Computed values

According to DFT (r2SCAN), Sc6WN8 [R3m] has an E_f of -1.8 eV per atom.
According to DFT (r2SCAN), the Ru3Ge4As3 (211) surface [Im-3m] (remark: on (211), with the saddle 0.39 eV below the gas) has a dissociative adsorption barrier of gas-phase H2 (r2SCAN) of 0 eV.
According to DFT (r2SCAN), a H_i center in NbHfB4 [Cmcm] has a binding energy (BE) of one additional H atom of -2.16 eV, a volume change on inserting one H atom of 2.7 Å³ and a H-induced change in net cell magnetic moment (one atom added) of 0.00 Bohr magnetons.
At the PET-MAD corrected by r2SCAN+U, by classical dynamics level, orthorhombic GaLaO3 (element: O, temperature: 1200, vacancies: 2) shows a log10 O self-diffusivity (or upper limit) in MD simulations with a DFT-corrected force field at T = 1200 K and 2% O-site vacancy concentration of -6.18 cm²/s, a base-10 logarithm of the partial ionic conductivity of oxygen at 1200 K with 2% of O sites unoccupied (value or upper bound) of -0.57 log₁₀ of S/cm and an Arrhenius barrier E_act for O diffusion at a vacancy fraction of 2% on O sites, by MD with a DFT-corrected force field of 0.48 eV.
At the r2SCAN+rVV10 level, the AlTl4Br3Cl4 (10-10) surface [P63] shows a surface formation energy of 0.1 J/m2.
According to DFT (r2SCAN), the InMg13Te7Se7 (10-11) surface [R3] (remark: may be polar) has a surface formation energy of 0.5 J/m2.
At the a hydrogen-like model (on r2SCAN's band mass) level, Al on Mg's site in MgZnSi2P4 [I-4] (remark: a hydrogen-like estimate) shows a HSE06 depth of the defect's deepest level from the nearer band edge of 0.04 eV and an E_C − E_D for Al (HSE06) of 0.04 eV.
According to DFT (r2SCAN), Ta2Mo16H3Te24 [P-1] has an E_f of -0.3 eV per atom.
At the DFT-PBEsol level, the GaNi2Si (001) surface [P21/m] (ISPIN = 1) shows a surface formation energy of 1.7 J/m2.
According to hybrid DFT (HSE06), MgBa3Si2O8 [P-3m1] has a theoretical direct gap E_g^dir of 6.74 eV.
According to DFT (r2SCAN), PtNb [Pmmn] has a magnetic moment per atom of 0.0 μB per atom.
According to DFT (r2SCAN), In2Ca5O6 [R-3m] has an E_f of -2.6 eV per atom.
At the HSE06+D3 level, beta-GaCuO2 (ISPIN = 1) shows a cell volume per atom of 12 Å³ per atom. When GaCuO2 (Pna21) is measured, the volume is 11.90 Å³/atom (293 K, diffraction).
According to DFT (r2SCAN), NaLi3Mg4Sb4O16 [C2] has an E_f of -2.2 eV per atom.
At the HSE06+D3 level, MgZn3Se4HCl [P21/m] shows a theoretical direct gap E_g^dir of 3.08 eV, a theoretical E_g^SOC of 2.96 eV, a volumetric mass density of 4.35 g/cm³ and an energy above the convex hull of competing phases of 45 meV atom⁻¹.
According to DFT (r2SCAN), Hg3Au4CuPt4 [P3m1] has a bulk modulus of 157 GPa.
According to hybrid DFT (HSE06), MgBeGaF7 [P213] has a cell volume per atom of 15 Å³ per atom.
At the DFT (r2SCAN) level, a neutral Se vacancy in Sr4As2Se [I-42d] (Se-rich) shows a formation energy E_f of 5.0 eV.
At the DFT (r2SCAN) level, Co7Fe3 [P4/mmm] shows a bulk modulus of 198 GPa.
According to r2SCAN+U, TaFeLaCaO6 [Pc] has a volumetric mass density of 6.75 g/cm³ and an energy above the convex hull of competing phases of -3 meV atom⁻¹.
At the DFT (r2SCAN) level, the Na7O6P (100) surface [Pna21] shows an ionization potential (IP) of 3.0 eV.
At the DFT (r2SCAN) level, Ga3Cu6Zr17Sc2Si25S4 [Amm2] shows a cell volume per atom of 17 Å³ per atom.
At the DFT (r2SCAN) level, α-quartz GeO2 (remark: with most of the surface rearranged) shows a particle elongation (Gibbs–Wulff construction) of 1, a percentage of total facet area from the dominant form in the equilibrium morphology of 36 % and an average surface energy of the equilibrium crystal shape of 1.10 J/m2.
According to DFT (r2SCAN), Ga3Nb2Zr3C [P63/mcm] has a shear elastic modulus of 92 GPa and a modulus of elasticity of 228 GPa.
According to DFT (r2SCAN), ThCo15Zn7CuS32 [R3m] has a shear elastic modulus of 56 GPa and a modulus of elasticity of 145 GPa.
According to DFT (r2SCAN), ZrYAs [P4/nmm] has a cell volume per atom of 22 Å³ per atom.
According to DFT (r2SCAN), Ti4Hg2SiC2 [P63/mmc] has an E_f of -0.7 eV per atom.
According to DFT (r2SCAN), the ordered Hf11Ta0.5Nb0.5O12N8 (001) surface [Pm] (remark: may be polar) has a surface formation energy of 1.3 J/m2.
According to r2SCAN+rVV10, SnAgBr3 [R3c] has a theoretical band gap of 2.6 eV.
According to DFT (r2SCAN), Ta3YO9 [P21/m] has a magnetic moment per atom of 0.0 μB per atom.
At the hybrid DFT (HSE06) level, InGa7O12 [P-1] shows an E_f of -1.9 eV per atom.
According to GW (G0W0@r2SCAN), Hf2N2Po [C2/c] (start: r²SCAN) has a theoretical band gap of 1.8 eV.